{"compound": "Ti₄V₂NiPd", "space_group": "Pmmm", "method": "r2SCAN", "mean atomic volume [Å³ per atom]": 14.7}
{"compound": "BiSbO₂S", "space_group": "P2₁/m", "method": "r²SCAN+D4", "mean atomic volume [Å³ per atom]": 20.0}
{"compound": "NiIn₃", "space_group": "I4/mmm", "method": "r2SCAN", "mean atomic volume [Å³ per atom]": 21.6}
{"compound": "LaYRu₄Si₄", "space_group": "Cmmm", "method": "r2SCAN", "mean atomic volume [Å³ per atom]": 17.2}
{"compound": "PbScO2", "space_group": "R-3m", "method": "r2SCAN", "mean atomic volume [Å³ per atom]": 15.7}
{"compound": "IrPd₆Au₂Zn₉", "space_group": "Cmmm", "method": "r2SCAN", "mean atomic volume [Å³ per atom]": 14.2}
{"compound": "InAl₂Sb₃", "space_group": "P3m1", "method": "r²SCAN+rVV10", "mean atomic volume [Å³ per atom]": 30.9}
{"compound": "AlTe", "space_group": "P63/mmc", "method": "r2SCAN", "mean atomic volume [Å³ per atom]": 32.7}
{"compound": "Ga₂TaSbO₈", "space_group": "Imm2", "method": "r2SCAN", "mean atomic volume [Å³ per atom]": 10.9}
{"compound": "Na₁₄LiCuSi₁₆O₁₆N₁₆", "space_group": "P1", "method": "r2SCAN", "mean atomic volume [Å³ per atom]": 11.4}
{"compound": "K2Na3", "space_group": "P42/mnm", "method": "r2SCAN", "mean atomic volume [Å³ per atom]": 51.8}
{"compound": "InNbO₄ (indium niobate)", "space_group": "P2/c", "method": "r²SCAN+rVV10", "mean atomic volume [Å³ per atom]": 12.0, "measured": "volume 11.96 Å³/atom (diffraction)"}
{"compound": "Ta13Fe2", "space_group": "Pnnm", "method": "r2SCAN", "mean atomic volume [Å³ per atom]": 17.4}
{"compound": "LiCuZnTe₂", "space_group": "Cm", "method": "r2SCAN", "mean atomic volume [Å³ per atom]": 23.0}
{"compound": "YScGa₂", "space_group": "Cmcm", "method": "r2SCAN", "mean atomic volume [Å³ per atom]": 21.9}
{"compound": "Hf₂ReCo", "space_group": "Fm3̄m", "method": "r2SCAN", "mean atomic volume [Å³ per atom]": 16.7}
{"compound": "Ag₆In₆SbTe₅S₅At", "space_group": "P1", "method": "HSEsol", "mean atomic volume [Å³ per atom]": 29.1}
{"compound": "Zr4Ta2Pd16Ga7", "space_group": "P4/mmm", "method": "r2SCAN", "mean atomic volume [Å³ per atom]": 15.9}
{"compound": "KBaSb", "space_group": "F4̄3m", "method": "r²SCAN+rVV10", "mean atomic volume [Å³ per atom]": 45.9}
{"compound": "CdZn3In4Ge4N12", "space_group": "P1", "method": "r2SCAN", "mean atomic volume [Å³ per atom]": 13.0}
{"compound": "BaLa₂ZnTeSe₄", "space_group": "I4/mcm", "method": "r²SCAN+rVV10", "mean atomic volume [Å³ per atom]": 28.3}
{"compound": "ZrSiO", "space_group": "P4/nmm", "method": "r2SCAN", "mean atomic volume [Å³ per atom]": 13.2}
{"compound": "W3O8(SO4)", "space_group": "P21/c", "method": "HSE06+D3", "mean atomic volume [Å³ per atom]": 12.7}
{"compound": "CsScHf₃N₅", "space_group": "P2/m", "method": "r²SCAN+rVV10", "mean atomic volume [Å³ per atom]": 13.6}
{"compound": "ThMo₆Se₆S₂", "space_group": "R3̄", "method": "r²SCAN+rVV10", "mean atomic volume [Å³ per atom]": 19.9}
{"compound": "GdIn₃Ga₈F₃₆", "space_group": "P3̄m1", "method": "PBE0", "mean atomic volume [Å³ per atom]": 15.1}
{"compound": "CaGa₂O₄ (calcium gallate)", "space_group": "Pna2₁", "method": "r2SCAN", "mean atomic volume [Å³ per atom]": 13.0, "measured": "volume 12.69 Å³/atom (diffraction)"}
{"compound": "InGa₂AlAs₄", "space_group": "I4̄2m", "method": "HSE06+D3", "mean atomic volume [Å³ per atom]": 23.3}
{"compound": "Fe₂Co₃", "space_group": "I4/mmm", "method": "r2SCAN", "mean atomic volume [Å³ per atom]": 11.3}
{"compound": "Sc₂WO₆", "space_group": "P2/c", "method": "r2SCAN", "mean atomic volume [Å³ per atom]": 10.9}
{"compound": "CsHf₂Te₃Se", "space_group": "R3̄m", "method": "r²SCAN+rVV10", "mean atomic volume [Å³ per atom]": 36.7}
{"compound": "Pb₂RuIrO₇", "space_group": "Imma", "method": "r2SCAN", "mean atomic volume [Å³ per atom]": 12.4}